Simulation summary

Crystal	Symmetry	System	Theory	Remark	Result	measured
Pb8SeTe7	C2/m	-1.6% [010] uniaxial strain	DFT-PBE	-	maximum first-shell Pb–neighbour separation r_max 3.306 Å; mean strain normal to the load axis 0.503 %	-
In6P5As	C222	+1% biaxial strain in the (001) plane	PET-OMAD-S (machine-learned potential)	-	mean atomic volume 26.1 Å³ per atom	-
beta-CuCl	-	+1.6% [1-100] uniaxial strain	r²SCANh	doubtful: it includes the strain energy of another functional's geometry	energy relative to the unstrained structure 0.921 meV atom⁻¹	-
CaF2	P42/mnm	-	DFT-PBE	-	static εr 6.7	CaF2 (cubic, Fm-3m): static permittivity 6.81 (single crystal, 300 K)
Ag2TaNbO6	R3	-	HSE06@PBE	-	calculated VBM–CBM gap 3.65 eV	-
rhombohedral BaTiO3	-	-1% [0001] uniaxial strain	DFT-PBE	-	mean strain normal to the load axis 0.091 %	-
NbWAl6	P4/mmm	at 8 GPa	DFT-r2SCAN	-	cell length a 3.757 Å; unit-cell edge length c 8.259 Å; density ρ 6.248 g/cm3; mean distance to the closest neighbouring atom 2.657 Å; minimum distance from Al to its nearest neighbors 2.657 Å; maximum first-shell Al–neighbour separation r_max 2.814 Å	-
Pb3Sn2S2Se3	R-3m	(10-10)-plane biaxial strain: +3%	DFT-PBE	-	cell length a 4.243 Å; unit-cell edge length c 54.18 Å; density ρ 6.664 g/cm3; mean distance to the closest neighbouring atom 3.015 Å; minimum distance from Sn to its nearest neighbors 2.920 Å; maximum first-shell Sn–neighbour separation r_max 3.069 Å	-
gamma-HMnO2	P21/c	pressurized to 8 GPa	MACE-MPA-0 (machine-learned potential)	-	mean atomic volume 8.3 Å³ per atom	HMnO2 (P21/c) at ambient pressure: volume 8.45 Å³/atom (diffraction)
Li6FeCl8	Fm-3m	-	DFT-PBE	-	formation enthalpy -1.62 eV atom⁻¹	-
Tl2SbBi	P4/mmm	-2% [001] uniaxial strain	DFT (LDA)	-	calculated VBM–CBM gap 0.00 eV	-
cuprite (Cu2O)	-	biaxially strained by +2.4% in the (111) plane, cell otherwise fixed	DFT-PBE	-	lowest zone-centre optic mode frequency (negative when imaginary) 78.97 cm⁻¹	-
InAl3O6	Cm	-	HSE06@PBE	-	calculated VBM–CBM gap 4.98 eV	-
Al2AsSb	P3m1	-	PET-OMat-S (machine-learned potential)	-	formation enthalpy -0.27 eV atom⁻¹	-
Al4Sb3Bi	P-4m2	at the lattice parameters of Ga4Sb3Bi	PW91	-	calculated VBM–CBM gap 0.69 eV	-
Hf3AlC2 MAX phase	P63/mmc	-	DFT-PBEsol	-	lowest zone-centre optic mode frequency (negative when imaginary) 42.21 cm⁻¹	-
rutile VO2	-	+1% [100] uniaxial strain	PET-OMat-S (machine-learned potential)	-	mean atomic volume 10.3 Å³ per atom	unstrained VO2 (P42/mnm): volume 9.77 Å³/atom (diffraction)
RbAgS	I4/mmm	-	PW91	-	calculated direct gap Eg,dir 1.957 eV	-
Co3Ni2Si10	C2/m	-	GFN1-xTB (tight binding)	-	mean atomic volume 14.1 Å³ per atom	-
InGa3Al2N6	Cm	-	MACE-MPA-0 (machine-learned potential)	-	mean atomic volume 12.0 Å³ per atom	-
AuLi	Pm-3m	at the lattice parameters of PdLi	optB86b-vdW	without LO-TO splitting	maximum zone-center phonon frequency (no LO-TO splitting) 422 cm⁻¹	-
CdBiS2Cl	Pnma	(100)-plane biaxial strain: -3%	HSE06@PBE	-	calculated direct gap Eg,dir 3.042 eV	-
In8N7As	Fmm2	-	PET-OMat-S (machine-learned potential)	without LO-TO splitting	maximum zone-center phonon frequency (no LO-TO splitting) 516 cm⁻¹	-
AgAu7	Fm-3m	-	DFT-r2SCAN	-	average DOS within approximately ±0.2 eV of the Fermi level 0.293 states/eV per atom	-